HSE06 run on ordered Hf0.25Zr0.25Ti0.5O2 (space group I-4), ε_biax = +2.4% in the (001) plane finished: computed band gap = 4.6 eV
vdW-DF-cx run on SnGeSeTe (space group R3m), +3% uniaxial strain along [0001] finished: energy relative to the unstrained cell = 2.634 meV/atom, uniaxial stress, positive in tension = 1.044 GPa
LDA run on huntite-type LaFe3B4O12 (remark: not the ground state; doubtful: it includes the strain energy of another functional's geometry) finished: formation energy = -2.4 eV/atom
rev-vdW-DF2 run on WO2F2 (space group Pmc21), ε_biax = +2% in the (100) plane (remark: doubtful) finished: electron effective mass = 1.03 m_e
r2SCAN run on Nb2C (space group P-3m1), ε_biax = -0.5% in the (0001) plane finished: lowest optical phonon at the zone centre (negative if imaginary) = 155.7 cm⁻¹
PBE run on GeSi7C8 (space group R3m), -1% uniaxial strain along [0001] finished: volume = 11 Å³/atom
MACE-MPA-0 (machine-learned potential) run on ω-Ti, ε_biax = -1.6% in the (11-20) plane (remark: without LO-TO splitting) finished: highest zone-center phonon = 189 cm-1
MACE-MPA-0+D3(BJ) (machine-learned potential) run on TlAlSb2 (space group P-4m2), keeping the InAlSb2 lattice finished: shear modulus (Hill average) = 16.24 GPa, Young's modulus (Hill average) = 44.71 GPa, elastic constant C11 = 88.40 GPa, elastic constant C12 = 39.97 GPa, elastic constant C13 = 53.31 GPa, elastic constant C33 = 72.11 GPa
LDA run on ordered Zr0.5Ti0.5 (space group Pm-3m), keeping the ZrRh lattice finished: density of states within about 0.2 eV of the Fermi level = 1.722 states/eV per atom, mean Fermi velocity = 3.671 10⁵ m/s
PBEsol run on cubic SrTiO3 (space group Pm-3m), +1.6% uniaxial strain along [110] finished: volume = 12 Å³/atom [experiment: unstrained SrTiO3 (Pm-3m): volume = 11.85 Å³/atom (diffraction)]
PBE0@PBE run on BiSbSTe2 (space group R3m), ε_biax = +2% in the (0001) plane finished: computed band gap = 1.1 eV
PBEsol run on Li3SbNi2O6 (space group C2/m), C2/m site ordering, fraction of unlike pairs = 56% (remark: doubtful: it includes the strain energy of another functional's geometry) finished: energy relative to the C2/m order with 67% unlike pairs = 38.98 meV/atom
PBEsol run on Ac2ZnSn (space group Fm-3m), ε_biax = +0.5% in the (001) plane finished: lowest optical phonon at the zone centre (negative if imaginary) = 83.87 cm⁻¹
MS2 run on LiNbO3 (space group Cmcm) (remark: doubtful: it includes the strain energy of another functional's geometry) finished: energy relative to the R3c structure = 149.6 meV/atom
LDA run on CaYAl8 (space group Cmmm) finished: density of states within about 0.2 eV of the Fermi level = 0.493 states/eV per atom
LDA run on Zr3Ag3Au2 (space group Pmm2) finished: computed band gap = 0.0 eV